Calculated properties

Formula & Space group & Case & Theory & Remark & Result & experiment \\
\hline
BiFe2AlO6 & R3 & Pb substituting for Bi, 1 in 4 & GGA-PBE & - & net spin magnetization integrated over the cell 3 μB; maximum atom-resolved spin moment 3.505 μB & - \\
Ge2Si3C3Sn2(11-20) & R3m, #160 & 5.4 Å film & r²SCAN & - & near-Fermi-level density of states (DOS, window half-width ≈ 0.2 eV) 0.442 states/eV per atom & - \\
tin diselenide (SnSe2) & - & two-dimensional (2D) nanosheet & GGA-PBE & - & ionization potential (IP) 5.95 eV & - \\
PbSiCS & R3m, #160 & two-dimensional (2D) nanosheet, 2 layers & PBE+D3(BJ) & - & cleavage energy Ecl 0.24 J m-2 & - \\
NbTaC(11-20) & P3m1, #156 & 6.2 Å film & GGA-PBEsol & - & near-Fermi-level density of states (DOS, window half-width ≈ 0.2 eV) 0.922 states/eV per atom & - \\
zirconium trisulfide (ZrS3) & - & two-dimensional (2D) nanosheet & r²SCAN+rVV10 & - & electron affinity (EA) 4.82 eV & - \\
rocksalt sodium bromide(001) & - & 12.1 Å film & PET-OMat-S (machine-learned potential) & - & specific surface energy 0.11 J m-2 & surface energy = 0.178 J/m² ((001) face, extrapolated to 0 K, cleavage or contact angle) \\
zincblende Si0.5Ge0.5 & F-43m, #216 & Sb_Si, 1 in 16 & GGA-PBEsol & - & a-axis lattice constant 5.584 Å; average bond length at the dopant site (4 nearest neighbors) 2.630 Å; relative change in volume per atom 1.470 % & - \\
ordered Sc0.5In0.5N(010) & C2/m, #12 & 4.8 Å film & r²SCAN & - & specific surface energy 2.53 J m-2 & - \\
ordered W0.5Mo0.5(010) & Imma, #74 & 4.4 Å film & LDA & doubtful: it includes the strain energy of another functional's geometry & specific surface energy 3.47 J m-2 & - \\
Y2O3 & R-3c & - & HSE06@PBE & - & calculated widest band gap in the vicinity of the Fermi level 6.105 eV; calculated E_LUMO − E_HOMO 6.105 eV & Y2O3 (Ia-3): band gap = 5.6 eV (approximate) \\
HfSSe & P3m1, #156 & two-dimensional (2D) nanosheet, 5 layers & PBE+D3(BJ) & - & hole effective mass (harmonic mean over directions) 0.214 m_0 & - \\
AlGaNAs & R3m, #160 & Sn_Al, 1 in 7 & r²SCAN & - & near-Fermi-level density of states (DOS, window half-width ≈ 0.4 eV) 0.092 states/eV per atom & - \\
rocksalt indium monoselenide & Fm-3m, #225 & - & MACE-MPA-0 (machine-learned potential) & - & atomic volume 26.5 A^3/atom & - \\
NiCoFeMn & Pmm2, #25 & - & MEAM (force field) & - & G_Hill 68.89 GPa; Hill Young's modulus EH 184.1 GPa; polycrystalline Poisson's ratio ν (Hill average) 0.336; polycrystalline longitudinal sound velocity 5.812 km/s; S-wave velocity of the polycrystalline material 2.890 km/s; Debye temperature (elastic) 427.8 K & NiCoFeMn (Fm-3m): shear modulus = 77 GPa (polycrystal), Poisson's ratio = 0.22 (polycrystal) \\
Cd3Hg3Se2STe3 & Cm & - & Stillinger-Weber (force field) & - & atomic volume 30.3 A^3/atom & - \\
AlGa2NP2(11-20) & P3m1, #156 & 7.3 Å film & GGA-PBEsol & - & calculated Eg 1.36 eV & - \\
Hg5MgCd6S6Te6 & P31m, #157 & - & HSE & doubtful: it includes the strain energy of another functional's geometry & enthalpy of mixing ΔH_mix from the P3m1 end members CdHgSTe and CdMgSTe 16.22 meV per atom & - \\
ordered Zn0.5Hg0.5S0.5Te0.5 & R3m, #160 & - & MACE-MPA-0 (machine-learned potential) & - & E_f -0.36 eV/atom & - \\
ReZrSi(10-10) & P-62m, #189 & 18.0 Å film & SevenNet-0 (machine-learned potential) & - & specific surface energy 2.50 J m-2 & - \\
silicon carbide (SiC) & P3m1, #156 & Bi_Si (site 3 of 5), 1 in 20 & PET-OMAD-S (machine-learned potential) & - & substitution energy E_sub 5.38 eV & - \\
Ge4SiC3 & P3m1, #156 & - & PET-OMAD-S (machine-learned potential) & - & atomic volume 13.9 A^3/atom & - \\
A-type lanthanum oxide(0001) & - & 6.0 Å film & GGA-PBEsol & - & ionization potential (IP) 5.62 eV & - \\
lithium metathiogermanate (Li2GeS3) & Cc, #9 & - & GGA-PBE & - & mean interatomic distance between sulfur and its 4 nearest neighbouring atoms 2.396 Å & - \\
ordered InP0.25As0.75 & Pmm2, #25 & Te_As (site 2 of 2), 16.7% Te & GGA-PBE & - & calculated E_LUMO − E_HOMO 0.000 eV & - \\
Nb3VC2N2 & P-6m2 & - & GGA-PBEsol & - & near-Fermi-level density of states (DOS, window half-width ≈ 0.4 eV) 0.475 states/eV per atom & - \\
ordered Mg0.5Cd0.5 & Pmma, #51 & - & LDA & doubtful & ⟨vF⟩ 9.299 10⁵ m/s & - \\
Sc2YLaO6(010) & Cm, #8 & 5.2 Å film & HSE & - & calculated Eg 3.85 eV & - \\
ScCu2PS2 & I4/mmm & - & PET-OMat-S (machine-learned potential) & - & atomic volume 18.5 A^3/atom & - \\
Al6Zn & R-3m, #166 & neutral N_i, 28-atom cell, Al-rich & MACE-MPA-0 (machine-learned potential) & - & ΔEf -1.13 eV & - \\
lutetium tantalate (LuTaO4) & Pc, #7 & (010) surface plane, 15.3 Å film & GGA-PBE & - & ionization potential (IP) 7.34 eV & - \\
SnSSe & P3m1 & sheet, 1 layer & HSEsol & - & calculated Eg 1.58 eV & SnSSe (alloy, P-3m1): band gap = 1.59 eV (nanostructure, diffuse reflectance) \\